First-principles data

| Compound | Space group | System | Functional | Remark | Result | experimental value |
|---|---|---|---|---|---|---|
| SrAl2O4 | P21 | - | DFT-HSE06 | - | calculated band-gap energy 5.95 eV | band gap = 6.5 eV |
| AgCdCuSiTe4 | #82 | - | r2SCAN+rVV10 | - | V/N 29.2 A^3/atom | - |
| Sr2Zn3Sn6 | Cmcm | (130) surface | DFT-r2SCAN | - | surface energy per unit area 0.65 J/m^2 | - |
| Ca2O8V3 | #12 | - | r2SCAN+U+rVV10 | the magnetic order is undecided | net magnetization 0.23 μB/atom | - |
| TiP2S6 | Fdd2 | - | the RPA on a reaction (on r2SCAN's orbitals) | - | RPA reaction energy for release of solid S 0.38 eV per S atom | - |
| Al5Co6Mn | #65 | (131)-oriented surface | DFT-r2SCAN | - | work function φ 4.33 eV | - |
| BrCsF6 | #148 | - | DFT-r2SCAN | - | bulk modulus 14 GPa | - |
| C4HfTa3 | #221 | - | DFT-r2SCAN | - | bulk modulus 316 GPa | - |
| CoGa2O4 | Fd-3m | - | DFT-HSE06 | - | calculated band-gap energy 3.57 eV | band gap = 3.55 eV (spinel) |
| RbCuO2 | Cmcm | - | DFT-r2SCAN | - | density 3.87 g/cc; energy relative to competing phases -78 meV/atom; cohesive energy per atom 3.72 eV/atom | - |
| In2NdRh | #63 | - | DFT-r2SCAN | - | orientationally averaged coefficient of linear thermal expansion αL at 300 K from fully quasiharmonic r²SCAN calculations 14.1 ppm/°C; percentage of the positive CTE contribution offset by negative-Grüneisen modes at 300 K (r2SCAN) 0.00 %; lowest linear thermal expansion coefficient in any direction at 300 K (r2SCAN) 6.7 ppm/°C; largest principal value of the r²SCAN thermal expansion tensor at 300 K 16.6 ppm/°C | - |
| AgBi2S5Y | #12 | - | DFT-HSE06 | - | V/N 24.2 A^3/atom | - |
| hexagonal GaO3Y | #185 | (11-20)-oriented surface | DFT-r2SCAN | - | valence band maximum below the vacuum level 6.09 eV | - |
| AgCl5V | #15 | - | DFT-HSE06 | the magnetic order is undecided | maximum on-site magnetic moment 0.86 μB; Js 0.04 T | - |
| BCa3O3P | #194 | - | DFT-HSE06 | - | calculated band-gap energy 3.30 eV | - |
| CsVI3 | P63/mmc | - | r2SCAN+rVV10 | - | V/N 38.3 A^3/atom | volume = 38.72 Å³/atom (diffraction) |
| Fe3Zn | #65 | - | DFT-r2SCAN | - | modulus of rigidity (G) 68 GPa; E 179 GPa | - |
| NaRh2Sm2 | #71 | - | DFT-r2SCAN | - | heat of formation -0.45 eV/atom | - |
| NaLuTi2O6 | Pmn21 | - | DFT-r2SCAN | - | net magnetization 0.00 μB/atom | - |
| Al10Mn3 | #194 | - | PBEsol+DMFT at 600 K with a fixed double counting, paramagnetic | - | calculated paramagnetic-phase band gap from dynamical mean-field theory 0.0 eV; DMFT mass enhancement 1/Z 2.25; γ_DMFT per f.u. 73.1 mJ/(mol K²); equal-time local moment from DMFT 2.187 μB; long-time μ_loc (DMFT) 1.09 μB | - |
| antiperovskite AlNTi3 | - | - | the RPA on formation and cohesion (on r2SCAN's orbitals) | - | cohesive energy in the random-phase approximation 5.29 eV/atom | - |
| Mn2V3O8 | P63 | - | DFT-HSE06 | - | maximum on-site magnetic moment 4.19 μB; Js 0.00 T; FM stabilisation energy against the most favourable competing order -1 meV per magnetic atom | - |
| MnCu4Sn | F-43m | (100) surface | DFT-r2SCAN | - | surface energy per unit area 1.39 J/m^2 | - |
| BBrN2Sr2 | #166 | - | DFT-r2SCAN | - | modulus of rigidity (G) 17.5 GPa; E 47 GPa | - |
| calcite-type BGaO3 | - | - | DFT-r2SCAN | - | calculated Eg^dir 5.03 eV | - |
| AlGeS | #63 | - | AFQMC on cohesion (with the RPA's size correction) | - | cohesive energy from auxiliary-field quantum Monte Carlo 4.14 eV/atom; relative correlation contribution to the cohesive energy 36.9 % | - |
| As3Cd2PSn2 | #5 | - | r2SCAN+rVV10 | - | decomposition energy for loss of solid cadmium 0.42 eV per Cd atom | - |
| Pb3ZnZr5 | #193 | - | DFT-r2SCAN | - | net magnetization 0.00 μB/atom | - |
| Br3Ca3P | #221 | - | r2SCAN+rVV10 | - | modulus of rigidity (G) 28 GPa; E 68 GPa | - |
| Ag2Au2In | #12 | - | DFT-r2SCAN | - | bulk modulus 112 GPa | - |
| LaPu2O6 | Immm | - | DFT-r2SCAN | - | density 9.88 g/cc; energy relative to competing phases 43 meV/atom; cohesive energy per atom 6.51 eV/atom; electronic density of states at the Fermi level N(EF) 0.07 per eV per atom | - |
| Al4Co25 | #217 | (110)-oriented surface | DFT-r2SCAN | - | work function φ 4.61 eV | - |